DFT results

At the r2SCAN meta-GGA level, Ta3Nb3Sb2 (space group P4mm) shows a shear modulus G of 37 GPa and a Young's modulus (Y) of 93 GPa. According to r2SCAN meta-GGA, TbFeAl2 (space group Cmcm) has a shear modulus G of 49 GPa and a Young's modulus (Y) of 124 GPa. At the r2SCAN+rVV10 level, Bi2Pt2O7 (space group Fd-3m) shows a shear modulus G of 82 GPa and a Young's modulus (Y) of 217 GPa. According to r2SCAN+rVV10, Nb3TeBrCl6 (space group P3m1) has a shear modulus G of 14 GPa and a Young's modulus (Y) of 36 GPa. According to r2SCAN meta-GGA, ScIn3S6 (space group R3) has a shear modulus G of 30 GPa and a Young's modulus (Y) of 80 GPa. At the r2SCAN meta-GGA level, TaNbW2 (space group Fm-3m) shows a shear modulus G of 73 GPa and a Young's modulus (Y) of 199 GPa. According to r2SCAN meta-GGA, YbAl3 (space group P63/mmc) has a shear modulus G of 45 GPa and a Young's modulus (Y) of 110 GPa. Measurements on YbAl3 (Pm-3m) find a shear modulus of 73.6 GPa (polycrystal, 295 K, resonant ultrasound spectroscopy) and a Young's modulus of 174 GPa (polycrystal, PECS sintered, resonant ultrasound spectroscopy). At the r2SCAN+rVV10 level, TiRuTe (space group F-43m) shows a shear modulus G of 60 GPa and a Young's modulus (Y) of 161 GPa.